Simulation summary

Crystal & Space group & System & experiment & Theory & Remark & Calculated energy gap [eV] \\
\hline
ordered Ga0.75Al0.25As & P3m1 & - & Ga0.75Al0.25As (alloy, F-43m): band gap 1.81 eV (film, 300 K, direct, reflectivity) & r2SCAN0 & - & 2.40 \\
potassium lithium fluoride KLi2F3 & Immm & +1.6% biaxial strain in the (010) plane, other dimensions held & - & GW (G0W0 from HSE06) & - & 11.66 \\
AlBN2 & P-4m2 & -1% biaxial strain in the (001) plane & - & GGA-PBEsol & - & 2.36 \\
Hf2N2O & I4/mmm & - & - & M06-2X & - & 5.49 \\
LaIrGa3 intermetallic & I4mm & on the lattice of LaNiGa3 & - & HSE & - & 0.00 \\
Sr3ZnN2O & P4/mmm & on the lattice of Ba3ZnN2O & - & revTPSS & - & 0.53 \\
beryllium manganese selenide BeMn3Se4 & R3m & - & - & HSE & not the ground state & 1.79 \\
yttrium lead niobium oxide YPb2NbO6 & C2/m & - & - & M06-SX & - & 3.31 \\
CsTlInNbTe4 & I222 & - & - & HSE & - & 1.79 \\
NaCl-type indium arsenide & - & -1.5% uniaxial strain along [110] & unstrained InAs (zincblende, F-43m): band gap 0.35 eV (300 K) & HSE & - & 0.00 \\
cadmium beryllium telluride Cd4BeTe5 & R3m & - & - & HISS+SOC & - & 1.75 \\
gallium antimonide & P42/mnm & - & GaSb (zincblende, F-43m): band gap 0.81 eV (4 K) & evGW0@r2SCAN & - & 0.67 \\